Computed values

Q: What does DFT-LDA give for zincblende FeN (+1.5% biaxial strain in the (001) plane)?
A: The volume is 9.0 Å³ per atom.
As measured, unstrained FeN (F-43m) has a volume of 9.99 Å³/atom (diffraction).

Task: estimate the DFT (PBE) result for ilmenite-type MnSnO₃.
Answer: volume 12.4 Å³ per atom
As measured, it has a volume of 12.02 Å³/atom (diffraction).

Q: What does DFT (PBE) give for ScNi₄Sb₂ (P4₂/mnm, No. 136)?
A: The volume is 15.5 Å³ per atom.

Q: What does PET-OMat-S (machine-learned potential) give for FeNi₂TeO₆ (R3, No. 146) (remark: not the ground state)?
A: The volume is 11.0 Å³ per atom.